First-principles data

PBEsol run on tetragonal Li2MnCl4 [I-42m], +1.6% (001) biaxial strain finished: a = 5.627 Å, unit-cell parameter c = 10.45 Å, ρ_calc = 2.114 g cm⁻³, mean NN distance = 2.341 Å, shortest Li nearest-neighbour distance = 2.370 Å, d_max from Li to its first coordination shell = 2.370 Å
r2SCAN run on tetragonal CaTiN2 [I41/amd] finished: a = 4.557 Å, unit-cell parameter c = 9.001 Å, ρ_calc = 4.121 g cm⁻³, mean NN distance = 2.087 Å
HSE06 run on monoclinic ordered PbCd0.5Zn0.5Se2 [Pm], pressure: 2 GPa finished: a = 6.447 Å, b-axis lattice constant = 4.129 Å, unit-cell parameter c = 8.981 Å, ρ_calc = 6.318 g cm⁻³, mean NN distance = 2.584 Å, shortest Zn nearest-neighbour distance = 2.455 Å
HSE06 run on monoclinic Na2AgTl3S6 [C2/m], +1.5% (001) biaxial strain finished: a = 6.914 Å, b-axis lattice constant = 11.75 Å, unit-cell parameter c = 6.906 Å, ρ_calc = 5.997 g cm⁻³, mean NN distance = 2.697 Å, shortest Na nearest-neighbour distance = 2.844 Å
r2SCAN run on orthorhombic MoRu5 [Cmmm] finished: a = 3.811 Å, b-axis lattice constant = 11.51 Å, unit-cell parameter c = 3.810 Å, ρ_calc = 11.95 g cm⁻³, mean NN distance = 2.676 Å, shortest Ru nearest-neighbour distance = 2.663 Å
r2SCAN run on pyrite-type PbO2 [Pa-3] finished: a = 5.367 Å, ρ_calc = 10.28 g cm⁻³, mean NN distance = 2.191 Å [measured: PbO2 (P42/mnm): density = 9.37 g/cm³ (298 K)]
r2SCAN run on orthorhombic Pb2CdSnTe4 [Cccm], under uniaxial strain of -0.8% in the [100] direction finished: a = 8.945 Å, b-axis lattice constant = 12.77 Å, unit-cell parameter c = 9.062 Å, ρ_calc = 7.417 g cm⁻³, mean NN distance = 3.139 Å, shortest Sn nearest-neighbour distance = 3.152 Å
PBEsol run on tetragonal GdCdAsO [P4/nmm], -0.8% (001) biaxial strain finished: a = 4.047 Å, unit-cell parameter c = 9.044 Å, ρ_calc = 8.083 g cm⁻³, mean NN distance = 2.518 Å, shortest Gd nearest-neighbour distance = 2.292 Å, d_max from Gd to its first coordination shell = 2.292 Å
r2SCAN run on rhombohedral ordered Sn0.6Ge0.1Si0.3 [R3m], +1.5% (0001) biaxial strain finished: a = 4.404 Å, unit-cell parameter c = 53.19 Å, ρ_calc = 4.847 g cm⁻³, mean NN distance = 2.622 Å, shortest Si nearest-neighbour distance = 2.409 Å, d_max from Si to its first coordination shell = 2.670 Å
r2SCAN run on tetragonal TiRh [P4/mmm], -2% (001) biaxial strain finished: a = 2.882 Å, unit-cell parameter c = 3.488 Å, ρ_calc = 8.640 g cm⁻³, mean NN distance = 2.682 Å, shortest Ti nearest-neighbour distance = 2.682 Å, d_max from Ti to its first coordination shell = 2.882 Å [measured: unstrained TiRh (P4/mmm): a = 2.951, c = 3.354 Å (diffraction); unstrained TiRh (phase not stated): density = 8.31 g/cm³]
PBEsol run on orthorhombic FeCo2B [Pnma], -1% (100) biaxial strain finished: a = 5.275 Å, b-axis lattice constant = 6.420 Å, unit-cell parameter c = 4.304 Å, ρ_calc = 8.408 g cm⁻³, mean NN distance = 2.040 Å, shortest Co nearest-neighbour distance = 2.021 Å
PBEsol run on cubic SFMO finished: a = 7.866 Å, ρ_calc = 5.773 g cm⁻³, mean NN distance = 2.105 Å [measured: a = 7.888 Å (double perovskite); Sr2FeMoO6 (double perovskite, P4/mmm): density = 5714 kg/m³, or 5.714 g/cm³]
r2SCAN run on cubic La3RuSn [Pm-3m] finished: a = 5.432 Å, ρ_calc = 6.596 g cm⁻³, mean NN distance = 2.941 Å
r2SCAN run on orthorhombic Fe2CoPt2Ni3 [Pmmm] finished: a = 3.644 Å, b-axis lattice constant = 3.696 Å, unit-cell parameter c = 7.300 Å, ρ_calc = 12.45 g cm⁻³, mean NN distance = 2.575 Å, shortest Co nearest-neighbour distance = 2.572 Å
r²SCAN+D3(BJ) run on triclinic C3H6N10O3 [P1], pressure: 2 GPa finished: a = 3.870 Å, b-axis lattice constant = 6.807 Å, unit-cell parameter c = 7.404 Å, ρ_calc = 2.043 g cm⁻³, mean NN distance = 1.188 Å [measured: C3H6N10O3 (P1): a = 3.994, b = 6.999, c = 7.979 Å (single crystal, 296 K, single-crystal XRD, on the paper's own axes)]
HSE06 run on tetragonal zinc germanate [I-42d], pressure: 2.5 GPa finished: a = 7.108 Å, unit-cell parameter c = 6.656 Å, ρ_calc = 5.282 g cm⁻³, mean NN distance = 1.811 Å, average distance from the Ge site to its 4 nearest neighbors = 1.751 Å [measured: Zn2GeO4 (hexagonal, R-3) at ambient pressure: density = 4.82 g/cm³]